In2BP3O12 (P63/m): theory against experiment

Lattice constant c: calculated: PBE0 7.816 Å; r²SCAN0 7.757 Å; vdW-DF-cx 7.814 Å; rVV10 7.858 Å; DFT (PBE) 7.899 Å; AM05 7.835 Å; vdW-DF3-opt2 7.81 Å; r2SCAN meta-GGA 7.798 Å; PBE+D3 7.845 Å; DFT (PBEsol) 7.805 Å; BEEF-vdW 7.914 Å; HSE06 hybrid DFT 7.815 Å; r²SCAN+rVV10 7.768 Å; LAK 7.811 Å | measured: 7.737 Å (293 K, diffraction)
Volume: calculated: PBE0 12.81 Å³/atom; B3LYP 13.14 Å³/atom; RPBE 13.62 Å³/atom; HSE06 hybrid DFT 12.8 Å³/atom; BEEF-vdW 13.1 Å³/atom; DFT (PBEsol) 12.7 Å³/atom; AM05 12.9 Å³/atom; rev-vdW-DF2 12.67 Å³/atom; LAK 12.69 Å³/atom; r²SCAN+D4 12.47 Å³/atom; DFT-LDA 12.25 Å³/atom; r2SCAN meta-GGA 12.63 Å³/atom; DFT (PBE) 13.14 Å³/atom; rVV10 12.85 Å³/atom | measured: 12.42 Å³/atom (293 K, diffraction)
Lattice constant a: calculated: HSE06 hybrid DFT 8.252 Å; SCAN 8.183 Å; vdW-DF-cx 8.182 Å; r2SCAN meta-GGA 8.205 Å; revPBE+D3 8.204 Å; HSE06+D3 8.162 Å; PBE0 8.253 Å; DFT (PBE) 8.317 Å; r²SCANh 8.196 Å; B3LYP 8.329 Å; HSEsol 8.188 Å; RPBE 8.414 Å; DFT (PBEsol) 8.223 Å; DFT-LDA 8.132 Å | measured: 8.17 Å (293 K, diffraction)